tetragonal LiInSe2 (No. 115)
functional: GGA-PBEsol
elastic Debye temperature θD: 197.0 K
measured: LiInSe2 (Pna21): Debye temperature = 265 K (calorimetric, adiabatic microcalorimetry from 2 K)

HfZrN2 (P-6m2), +3.6% uniaxial strain along [0001], other dimensions held
functional: PET-MAD-S 1.6 (machine-learned potential)
strain energy per atom: 24.01 meV/atom
uniaxial normal stress (compression negative): 17.84 GPa